First-principles data

Within HSE, orthorhombic AgRb2Se4V (space group Fddd, No. 70) is found to have a calculated band gap of 1.55 eV.
Within r2SCAN+D4, trigonal aluminum fluoride oxide (space group P31m, No. 157) is found to have a calculated least direct gap of 5.86 eV.
α-BaCu2Se2 was studied in r2SCAN+D3, where its net magnetic moment equals 0.00 μB per atom.
Within r²SCAN, Eu2H3Cl (space group P-3m1) is found to have a formation energy of -1.22 eV per atom.
2H-barium manganese trioxide (space group P63/mmc, No. 194) was studied in GGA-PBE, where its net magnetic moment equals 0.00 μB per atom.
trigonal Ba2CrO6Os (space group P-3m1, No. 164) was studied in r2SCAN+U, where its volume equals 13.2 Å³ per atom.
Experiment gives CuP2 (P21/c) a volume of 16.14 Å³/atom (diffraction). Within r²SCAN, monoclinic copper diphosphide (space group P21/c, No. 14) is found to have a volume of 16.0 Å³ per atom.
Within r²SCAN, rhombohedral C3NU2Zr2 (space group R-3m, No. 166) (remark: the crystal is unstable) is found to have an energy given off in reacting with ice of 3.52 eV per molecule.
Within r²SCAN, orthorhombic AlCuK2P2 (space group Ibam, No. 72) is found to have a calculated band gap of 1.19 eV.
monoclinic Ac2NiO6V (space group C2/m, No. 12) was studied in r2SCAN+U, where its largest atomic moment equals 1.68 μB, its magnetisation equals 0.28 T and its lead of parallel spins over the best other order equals 2 meV per magnetic atom.
Experimentally, SrI2 (Pbca) has a density of 4.55 g/cm³ and a cohesive energy of 225.5 kcal/mol (experimental atomization energy per formula unit). Within r²SCAN, orthorhombic strontium diiodide (space group Pbca, No. 61) is found to have a density of 4.43 g/cm³, an energy above competing phases of 9 meV/atom and a cohesive energy of 3.38 eV/atom.
CsHg5Cl11 (space group C2/m) was studied in GGA-PBE, where its net magnetic moment equals 0.00 μB per atom.
trigonal CoCuNaS2 (space group P3m1, No. 156) was studied in r²SCAN, where its net magnetic moment equals 0.00 μB per atom.
trigonal Al3O6Sb (space group P-3, No. 147) was studied in r2SCAN+rVV10, where its shear modulus equals 53 GPa and its Young's modulus equals 127 GPa.
Within r²SCAN, trigonal C2SiZr (space group P3m1, No. 156) is found to have a net magnetic moment of 0.00 μB per atom.
Within GGA-PBE, tetragonal As2HoLi (space group P4/nmm, No. 129) is found to have a volume of 19.5 Å³ per atom.
Measurements on Na2SeO4 (Fddd) find a density of 3.2 g/cm³. Within GGA-PBE, orthorhombic disodium selenate (space group Fddd, No. 70) is found to have a density of 3.06 g/cm³, an energy above competing phases of -117 meV/atom and a cohesive energy of 3.83 eV/atom.
Within r2SCAN+D4, monoclinic ClH2P (space group P21/c, No. 14) is found to have a formation energy of -0.28 eV per atom.
Within r²SCAN, triclinic Br8N3P3 (space group P1, No. 1) is found to have a density of 2.80 g/cm³, an energy above competing phases of 56 meV/atom and a cohesive energy of 2.84 eV/atom.
α-Cl2Hg3S2 was studied in r²SCAN, where its shear modulus equals 5 GPa and its Young's modulus equals 14 GPa.
cubic AuCaSb (space group F-43m, No. 216) was studied in GGA-PBE, where its density equals 7.51 g/cm³, its energy above competing phases equals -142 meV/atom, its cohesive energy equals 3.37 eV/atom and its states at Fermi level equals 0.03 per eV per atom.
monoclinic F4MoTl (space group C2, No. 5) was studied in a learned potential, on a structure that the potential relaxed and DFT didn't, where its volume by a learned potential, on a structure that it relaxed and DFT didn't equals 17.82 Å³ per atom, its formation energy by a learned potential, on a structure that it relaxed and DFT didn't equals -2.156 eV per atom and its energy above rivals by a learned potential, on a structure that it relaxed and DFT didn't equals 55 meV per atom.
Within r2SCAN+U, monoclinic nickel(III) fluoride (space group C2/c, No. 15) is found to have a largest atomic moment of 1.00 μB, a magnetisation of 0.27 T and a lead of parallel spins over the best other order of 10 meV per magnetic atom.
trigonal sodium bismuth tetrafluoride (space group P3, No. 143) was studied in r²SCAN, where its density equals 6.50 g/cm³, its energy above competing phases equals -24 meV/atom and its cohesive energy equals 3.91 eV/atom.